First-principles data

Experimentally, AgTe (Pnma) has a volume of 25.74 Å³/atom (diffraction).
Q: What does r2SCAN+rVV10 give for AgTe [P-3m1, #164]?
A: The cell volume per atom is 27.4 Å³/atom.

Task: estimate the r²SCAN result for CsRb2Ag2GaSeS3 [P21/c].
Answer: cell volume per atom 32.3 Å³/atom

Q: What does r²SCAN give for Ti8N7 [Fm-3m, #225]?
A: The cell volume per atom is 10.1 Å³/atom.

Q: What does r2SCAN+rVV10 give for Cd2Sb2O4IBr [Pm, #6]?
A: The cell volume per atom is 19.8 Å³/atom.

Task: estimate the r²SCAN result for Al3BS6 [P63, #173].
Answer: cell volume per atom 23.0 Å³/atom

Task: estimate the r2SCAN+rVV10 result for Ge3TeSe2 [P3m1, #156].
Answer: cell volume per atom 24.3 Å³/atom

Task: estimate the r2SCAN+rVV10 result for Nb2Se9 [P-1, #2].
Answer: cell volume per atom 26.0 Å³/atom

Task: estimate the r²SCAN result for CuSn2SbTe4 [R3m, #160].
Answer: cell volume per atom 30.3 Å³/atom